DFT results

We ran PET-OMat-S (machine-learned potential) on wurtzite InP (P63mc) and found that its atomic volume is 26.4 Å3/atom. Experimentally, InP (F-43m) has a volume of 25.27 Å³/atom (diffraction). We ran BLYP+D3(BJ) on zinc telluride (ZnTe) (P6222, No. 180) and found that its atomic volume is 25.2 Å3/atom. When ZnTe (F-43m) is measured, the volume is 28.08 Å³/atom (diffraction). We ran PBE+D3(BJ) on HfSSe (P3m1) and found that its atomic volume is 22.9 Å3/atom. When the tin lead sulfide SnPbS2 (Imma, No. 74) is calculated with GGA-PBEsol, the atomic volume is 24.7 Å3/atom. We ran GGA-PBEsol on CaCdS2O8 (Amm2) (+2.4% uniaxial strain along [100]) and found that its atomic volume is 12.6 Å3/atom. When dyscrasite (Ag3Sb) (Pmm2, No. 25) (+2% (100) biaxial strain) is calculated with GGA-PBE, the atomic volume is 20.5 Å3/atom. Measurements on unstrained Ag3Sb (Pmm2) find a volume of 18.69 Å³/atom (diffraction). When Hg6S2Se3Te (P3m1) is calculated with Stillinger-Weber (force field), the atomic volume is 27.9 Å3/atom. When the rubidium silver oxide RbAgO (I4/mmm, No. 139) is calculated with MACE-MPA-0+D3(BJ) (machine-learned potential), the atomic volume is 24.5 Å3/atom. As measured, RbAgO (I4/mmm) has a volume of 23.74 Å³/atom (diffraction).